DFT results

We ran HSE06 hybrid DFT on HgCaCl2 (space group R-3m, #166) and found that its calculated minimum vertical band gap is 3.945 eV.
When KMgCuS2 (space group P2/c) (+4.5% shear strain between [001] and [010]) is calculated with DFT-LDA, the calculated minimum vertical band gap is 2.438 eV.
When Ta2SrO6 (space group C2/m, #12) is calculated with HSE06 hybrid DFT, the calculated minimum vertical band gap is 5.833 eV. When Ta2SrO6 (orthorhombic, Pnma) is measured, the band gap is 4.4 eV.
We ran PBEsol0 on SrPdO3 (space group C2/m) and found that its calculated minimum vertical band gap is 4.160 eV.
We ran HSE06 hybrid DFT on ZnHgCd2Se4 (space group Cm, #8) (+1.6% biaxial strain in the (001) plane, other dimensions held) and found that its calculated minimum vertical band gap is 1.019 eV, its strain energy Es is 4.990 meV per atom and its mean in-plane normal stress in the tension-positive convention is 1.754 GPa.
When wurtzite BeO (space group P63mc) is calculated with mTASK, the calculated minimum vertical band gap is 10.28 eV. In the lab, it shows a band gap of 10.4 eV.
When ScInN2 (space group Pmmn) (-1% uniaxial strain along [001]) is calculated with mBJ, the calculated minimum vertical band gap is 3.010 eV.
We ran DSH on AlGaScN3 (space group P3m1, #156) (+0.75% biaxial strain in the (0001) plane) and found that its calculated minimum vertical band gap is 3.679 eV.
We ran HSE06 hybrid DFT on AlTl2H5 (space group P4/mmm, #123) and found that its calculated minimum vertical band gap is 1.893 eV, its hole eff. mass (directional harmonic avg.) is 0.378 m_0, its G_Hill is 11.83 GPa, its aggregate Young's modulus Y (VRH) is 30.46 GPa, its elastic stiffness constant C11 is 46.52 GPa and its elastic stiffness constant C12 is 0.59 GPa.
When ThNa2P2 (space group P-3m1, #164) (+4.5% uniaxial strain along [0001], other dimensions held) is calculated with RS-DDH, the calculated minimum vertical band gap is 2.311 eV.
When InSc4YN6 (space group Pmmm, #47) is calculated with HSE06 hybrid DFT, the calculated minimum vertical band gap is 1.485 eV.
We ran HSE06 hybrid DFT on Zn2Cd3SeTe4 (space group I-4m2, #119) and found that its calculated minimum vertical band gap is 1.615 eV.
When CdLiPTe4 (space group I-4, #82) (-2.4% uniaxial strain along [110]) is calculated with HSE12, the calculated minimum vertical band gap is 2.110 eV, the strain energy Es is 1.059 meV per atom and the stress along the uniaxial loading direction (positive for tension) is -0.411 GPa.
When TlY2RbSe4 (space group P-6m2, #187) is calculated with HSE06 hybrid DFT, the calculated minimum vertical band gap is 3.378 eV.
When TiCa2O4 (space group Pbam, #55) is calculated with DD-RSH-CAM, the calculated minimum vertical band gap is 5.900 eV.
We ran DD-r2SCANH on alpha-As2Te3 (-1% biaxial strain in the (001) plane) and found that its calculated minimum vertical band gap is 0.737 eV. As measured, unstrained As2Te3 (monoclinic, C2/m) has a band gap of 1.0 eV (0 K).
We ran HSE06 hybrid DFT on SiGe (space group R-3m, #166) and found that its calculated minimum vertical band gap is 1.244 eV.
We ran DD-RSH-CAM on AlB5N6 (space group P3m1, #156) (+2.25% biaxial strain in the (0001) plane, other dimensions held) and found that its calculated minimum vertical band gap is 7.565 eV.
We ran HISS on SnAu2MgTe4 (space group I-4, #82) and found that its calculated minimum vertical band gap is 0.507 eV.
When chalcopyrite SnCdP2 (space group I-42d, #122) (+1.5% shear strain between [110] and [001]) is calculated with r2SCAN+D3(BJ), the calculated minimum vertical band gap is 0.833 eV. In experiments on unstrained SnCdP2 (I-42d), the band gap is 1.2 eV.
We ran evGW0@r2SCAN on β-Ga2O3 (space group C2/m) (+1% uniaxial strain along [010]) and found that its calculated minimum vertical band gap is 4.686 eV. As measured, unstrained Ga2O3 (β, monoclinic, C2/m) has a smallest direct gap of 4.76 eV.
We ran HSE06 hybrid DFT on In2CdZn3P2N8 (space group P1, #1) and found that its calculated minimum vertical band gap is 2.391 eV.
When RuSbTe (space group P21/c, #14) (on the lattice of RuAsTe) is calculated with DD-RSH-CAM+SOC, the calculated minimum vertical band gap is 1.544 eV. Experiment gives unstrained RuSbTe (P21/c) a band gap of 0.5 eV.
We ran DFT (PBEsol) on Mg2K2AsSb (space group P4mm, #99) and found that its calculated minimum vertical band gap is 1.068 eV.
We ran HSE06 hybrid DFT on Mg2SeTe (space group P4/mmm, #123) and found that its calculated minimum vertical band gap is 1.653 eV.
We ran mBJ on O3-NaCoO2 (space group R-3m) and found that its calculated minimum vertical band gap is 4.125 eV.
When ScLaO3 (space group P-6m2, #187) is calculated with PBE0, the calculated minimum vertical band gap is 4.113 eV. As measured, ScLaO3 (Pnma) has a band gap of 6.0 eV (onset of optical conductivity).
When Hg3Cd2Se5 (space group R3m, #160) is calculated with HISS, the calculated minimum vertical band gap is 0.704 eV.
We ran TPSS on CsTl2NbSe4 (space group I-42m) and found that its calculated minimum vertical band gap is 2.243 eV.
We ran HSE06 hybrid DFT on Li7O2I3 (space group I4/mmm, #139) and found that its calculated minimum vertical band gap is 5.598 eV.
We ran r2SCAN meta-GGA on Al3GaAs2PSb (space group Pm, #6) (+0.5% biaxial strain in the (001) plane) and found that its calculated minimum vertical band gap is 0.597 eV.
When RuTiTe (space group F-43m, #216) is calculated with WC, the calculated minimum vertical band gap is 1.336 eV.